## PbV₂O₆ (Pmma)
r²SCAN results
energy of formation: -2.22 eV per atom
observed: PbV2O6 (Pnma): formation enthalpy = -1842 kJ/mol (room-temperature solution calorimetry)

## TiWCo₃ (Cc)
HSE results
remark: doubtful: it includes the strain energy of another functional's geometry
energy of formation: 0.37 eV per atom

## InGaTi₅Sb₇ (R3m)
PET-OMat-S (machine-learned potential) results
energy of formation: -0.03 eV per atom

## Cs₂UO₂Br₄ (C2/m)
GGA-PBEsol results
energy of formation: -2.15 eV per atom